DFT results

DFT (PBEsol) gives InAl$_{3}$O$_{6}$ (Cm, No. 8) (biaxial ε$_{∥}$ = +1.6%, (001) plane) a mean electron mass of 0.32 m_e.
DFT (PBEsol) predicts that vacancy-ordered double perovskite Rb$_{2}$SnBr$_{6}$ has a bulk modulus of 13 GPa. As measured, Rb2SnBr6 (Fm-3m) has a bulk modulus of 13.3 GPa (Brillouin scattering / ultrasonics).
DFT (PBE) gives LaPb2NbO6 (P4/mmm) a volume of 16.6 Å³/atom.
rev-vdW-DF2 gives SnGeSb4Te8 (C2/m) (+1% biaxial strain in the (100) plane) a lattice constant a of 27.23 Å, a lattice constant b of 4.372 Å, a lattice constant c of 7.592 Å, a density of 6.272 g/cm³, a mean distance to the nearest neighbour of 3.040 Å and a shortest distance from Sb to its first shell of neighbours of 3.021 Å.
DFT (PBE) gives SnSiGe$_{2}$ (P$\bar{4}$m2, No. 115) (biaxial ε$_{∥}$ = +1.5%, (100) plane) a density of states within about 0.2 eV of the Fermi level of 0.038 states/eV per atom, an energy relative to the unstrained cell of 4.219 meV/atom and a mean in-plane stress, positive in tension of 1.798 GPa.
DFT (PBEsol) predicts that Cs$_{2}$CdSeSO$_{6}$ (R3m, No. 160) (pressurized to 1.5 GPa) (remark: doubtful) has a hole mass (harmonic mean over directions) of 6.028 m_e.
DFT (PBEsol) gives BaHF (F$\bar{4}$3m, No. 216) an energy of formation of -2.17 eV/atom.
DFT (PBE) gives Cd$_{2}$STe (P$\bar{4}$m2, No. 115) (biaxial ε$_{∥}$ = +1%, (110) plane) a lowest optical phonon at the zone centre (negative if imaginary) of 41.81 cm⁻¹.
DFT (LDA) predicts that Pd$_{4}$SiGe$_{3}$ (Pm, No. 6) has a volume of 15.3 Å³/atom.
DFT (PBE) gives Sr2ZrVS6 (P-3m1) a net moment of 0.06 μB/atom.
GW (G0W0 from LDA) predicts that tetragonal perovskite BaTiO$_{3}$ (biaxial ε$_{∥}$ = -0.5%, (001) plane) has a calculated band gap of 3.42 eV. Experimentally, BaTiO3 (P4mm) has a band gap of 3.2 eV (undoped).
HSE06@PBE gives HfZrSe4 (Pc) (-1% biaxial strain in the (010) plane) a calculated smallest direct gap of 1.848 eV.
DFT (PBE) gives Hf2ZrCN2 (C2) (+2.4% biaxial strain in the (001) plane) a lattice constant a of 5.756 Å, a lattice constant b of 9.991 Å, a lattice constant c of 5.562 Å, a density of 10.79 g/cm³, a mean distance to the nearest neighbour of 2.297 Å and a shortest distance from Hf to its first shell of neighbours of 2.286 Å.
PET-OMat-S (machine-learned potential) predicts that alpha-MnS (Fm$\bar{3}$m, No. 225) (remark: not the ground state) has a volume of 15.4 Å³/atom. Experiment gives it a volume of 17.82 Å³/atom (diffraction).
PBE+U gives EuCo$_{2}$NiSn$_{2}$ (P$\bar{6}$2m, No. 189) an energy of formation of -0.17 eV/atom.
PET-OMat-S (machine-learned potential) gives MgSnSeTe (R3m, No. 160) a shear modulus (Hill average) of 20.04 GPa, a Young's modulus (Hill average) of 51.54 GPa, an elastic constant C11 of 70.02 GPa, an elastic constant C12 of 30.59 GPa, an elastic constant C13 of 24.60 GPa and an elastic constant C33 of 62.75 GPa.
MACE-MPA-0 (machine-learned potential) predicts that Co$_{2}$HfV$_{2}$ (I4/mmm, No. 139) (remark: without LO-TO splitting) has a top optical phonon of 253 cm-1.
DFT (LDA) predicts that TaVN$_{2}$ (P3m1, No. 156) has a density of states within about 0.2 eV of the Fermi level of 0.412 states/eV per atom and a mean Fermi velocity of 2.708 10⁵ m/s.
CHGNet 0.3.0 (machine-learned potential) predicts that ScGa2AlO6 (R3) (-1% biaxial strain in the (0001) plane) has an energy relative to the unstrained cell of 2.375 meV/atom and a mean in-plane stress, positive in tension of -3.860 GPa.
DFT (r2SCAN) gives NbWAl10 (R-3) (+2% uniaxial strain along [0001]) a volume of 15.7 Å³/atom.
DFT (LDA) gives Sn$_{3}$SSe$_{2}$ (P$\bar{3}$m1, No. 164) an energy of formation of -0.16 eV/atom.
DFT (PBE) predicts that ScPb$_{2}$TaO$_{6}$ (Pmm2, No. 25) has an energy of formation of -2.36 eV/atom.
WC gives Pb$_{3}$C$_{2}$Ge (P3m1, No. 156) (pressurized to 2 GPa) a calculated band gap of 0.00 eV.
rVV10 predicts that 2H-WS$_{2}$ (P6$_{3}$/mmc, No. 194) (uniaxial strain ∥ [11$\bar{2}$0]: -0.75%) (remark: without LO-TO splitting) has a top optical phonon of 419 cm-1. When unstrained WS2 (P63/mmc) is measured, the highest zone-centre phonon is 438.3 cm⁻¹ (powder, 300 K, infrared reflectance).
AM05 predicts that Cu$_{6}$InBi (Pmm2, No. 25) (remark: doubtful: it includes the strain energy of another functional's geometry) has an energy of formation of 0.12 eV/atom.
DFT (PBEsol) predicts that Ni4SiGe3 (Pm) has a lattice constant a of 5.278 Å, a lattice constant b of 3.407 Å, a lattice constant c of 5.694 Å, a density of 7.796 g/cm³, a mean distance to the nearest neighbour of 2.309 Å and a β of the conventional cell of 90.03 °.
PET-OMat-S (machine-learned potential) predicts that V$_{2}$FeAu (P4/mmm, No. 123) has an elastic constant C44 of 62.56 GPa and a Poisson's ratio (Hill average) of 0.408.
DFT (r2SCAN) gives LiVP$_{2}$O$_{7}$ (P2$_{1}$, No. 4) a largest spin moment on one atom of 1.870 μB.
RPBE predicts that Rb2S (Pnma) has an energy of formation of -0.93 eV/atom. As measured, Rb2S (Fm-3m) has a formation enthalpy of -83.2 kcal/mol (298 K).
DFT (PBE) gives alpha-Sn (Fd-3m) a volume of 36.9 Å³/atom. Experimentally, it has a volume of 34.19 Å³/atom (diffraction).
DFT (PBE) predicts that NaNi$_{3}$B (P6/mmm, No. 191) has a largest spin moment on one atom of 0.000 μB.
DFT (PBEsol) gives MoGeSi (I4mm) a lattice constant a of 3.246 Å, a lattice constant c of 8.013 Å, a density of 7.737 g/cm³, a mean distance to the nearest neighbour of 2.619 Å, a shortest distance from Mo to its first shell of neighbours of 2.623 Å and a longest distance from Mo to its first shell of neighbours of 2.737 Å.